First-principles data

crystal; space group; functional; computed energy band gap [eV]; measured
Bi₇GaSi₈O₂₈; C2, no. 5; r2SCANh; 3.66; -
MoGa₁₅Ge₄Sb₈Te₄; P1, no. 1; HSE06; 0.52; -
CuGePS; Pca2₁, no. 29; HSE06; 1.27; -
BaAl₂O(BO₃)₂; R32, no. 155; HSE06; 6.41; optical gap = 6.19 eV
ZnAs2; P-3m1; HSE06; 0.00; ZnAs2 (P21/c): band gap = 0.9 eV (298 K)
Ti₃BeP₂; Pnma, no. 62; r2SCAN; 0.00; -
Ca₃NiZr₄(AsO₄)₈; Fmm2, no. 42; B3LYP; 5.35; -
ordered Ga₀.₅Al₀.₅As₀.₅P₀.₅; R3m, no. 160; DD-RSH-CAM with spin-orbit coupling; 2.13; -
Ag₂ZnSiO₄; Pc, no. 7; DD-r2SCANH with spin-orbit coupling; 3.19; -
barium triselenide (BaSe₃); P-42₁m, no. 113; G0W0 with spin-orbit coupling; 2.22; band gap = 1.6 eV (powder, optical absorption edge)
SnMo6S8; R-3; r2SCAN; 0.00; band gap = 0 eV (Chevrel phase, rhombohedral, a metal, no gap)
CdInAlTe₄; I-4, no. 82; HSE06; 2.12; -